Simulation summary

## 2H-YCuO2 in P63/mmc, +1% biaxial strain in the (0001) plane
AM05 results
average volume per atom: 15.4 Å³ per atom

## trigonal Se in P3121, trigonal, +1.5% strain applied along the [1-100] axis
MACE-MPA-0+D3(BJ) (machine-learned potential) results
average volume per atom: 28.9 Å³ per atom
experimental value: unstrained Se (P3221): volume 27.10 Å³/atom (diffraction)